Q: What does r2SCAN give for CuGeHo3S7 (P63)?
A: The average volume per atom is 20.2 Å³/atom.

Task: estimate the r2SCAN result for V5Al2C3 (R-3m).
Answer: average volume per atom 11.3 Å³/atom

Task: estimate the r2SCAN result for Pd3SbSn2 (Cmcm).
Answer: average volume per atom 20.3 Å³/atom

Task: estimate the HSEsol result for GaLiSe6Si2 (Cc).
Answer: average volume per atom 25.1 Å³/atom

Q: What does r²SCAN+D4 give for Bi2TeSe5 (Cmcm)?
A: The average volume per atom is 33.9 Å³/atom.

Q: What does r2SCAN give for In3N2Y9 (P-3m1)?
A: The average volume per atom is 24.3 Å³/atom.

Task: estimate the r2SCAN result for Ag2CdSSiTe3 (Cm).
Answer: average volume per atom 28.9 Å³/atom

Q: What does r2SCAN give for B5Ir2PtW2 (Imm2)?
A: The average volume per atom is 10.8 Å³/atom.

Task: estimate the r²SCAN+rVV10 result for thorium oxytelluride (ThOTe) (P4/nmm).
Answer: average volume per atom 21.7 Å³/atom
Experimentally, it has a volume of 21.27 Å³/atom (100 K, diffraction).

Q: What does r2SCAN give for Cu4Si3Ti (P4/mmm)?
A: The average volume per atom is 13.7 Å³/atom.

Task: estimate the r2SCAN result for Ba5LiNb4O15 (R-3m).
Answer: average volume per atom 13.9 Å³/atom
Measurements on it find a volume of 13.86 Å³/atom (298 K, diffraction).

Task: estimate the r2SCAN result for Li2Sn2Se3 (C2/m).
Answer: average volume per atom 24.8 Å³/atom

Q: What does r²SCAN+rVV10 give for HgMg4S5 (R3m)?
A: The average volume per atom is 23.0 Å³/atom.

Task: estimate the r2SCAN result for AsCo2NNd (Cmcm).
Answer: average volume per atom 14.1 Å³/atom

Q: What does HSE06 give for Cd2ZnS3 (Cmc21)?
A: The average volume per atom is 23.5 Å³/atom.

Task: estimate the r2SCAN result for Ca2SnGeN4 (Pmn21).
Answer: average volume per atom 15.2 Å³/atom

Q: What does r2SCAN give for Ge2NiZr2 (C2/m)?
A: The average volume per atom is 16.9 Å³/atom.

Q: What does r2SCAN give for In2O6SnZn (Ibca)?
A: The average volume per atom is 12.4 Å³/atom.

Task: estimate the r²SCAN+rVV10 result for Al2MgTe4 (I-4).
Answer: average volume per atom 32.2 Å³/atom

Task: estimate the r2SCAN result for YRe2SiC (C2/m).
Answer: average volume per atom 15.5 Å³/atom

Q: What does r2SCAN give for Ba4ZrNb9O18 (I4/mmm)?
A: The average volume per atom is 13.5 Å³/atom.

Task: estimate the r²SCAN+U result for LiO10V4 (Pm).
Answer: average volume per atom 12.4 Å³/atom

Task: estimate the r2SCAN result for GeLi2O4Rb2 (P-1).
Answer: average volume per atom 15.0 Å³/atom

Task: estimate the r²SCAN+rVV10 result for Mg3SeS2 (Immm).
Answer: average volume per atom 18.4 Å³/atom

Task: estimate the HSE06 result for GaO3Sc (C2/m).
Answer: average volume per atom 11.8 Å³/atom

Q: What does r2SCAN give for DyFe4Si2 (Pnnm)?
A: The average volume per atom is 14.2 Å³/atom.

Q: What does r2SCAN give for ZnAl2 (P-3m1)?
A: The average volume per atom is 15.5 Å³/atom.

Task: estimate the r²SCAN+rVV10 result for Na2S3Si (Cmc21).
Answer: average volume per atom 23.5 Å³/atom

Task: estimate the r²SCAN+rVV10 result for Cu2In2Te3S (C2).
Answer: average volume per atom 27.4 Å³/atom

Task: estimate the r2SCAN result for dimolybdenum carbide (Mo2C) (P-31m).
Answer: average volume per atom 12.4 Å³/atom

Task: estimate the r2SCAN result for cubic copper diselenide.
Answer: average volume per atom 19.2 Å³/atom
Experimentally, CuSe2 (Pnnm) has a volume of 19.43 Å³/atom (diffraction).

Task: estimate the vdW-DF-cx result for S4Y3 (R3m).
Answer: average volume per atom 23.6 Å³/atom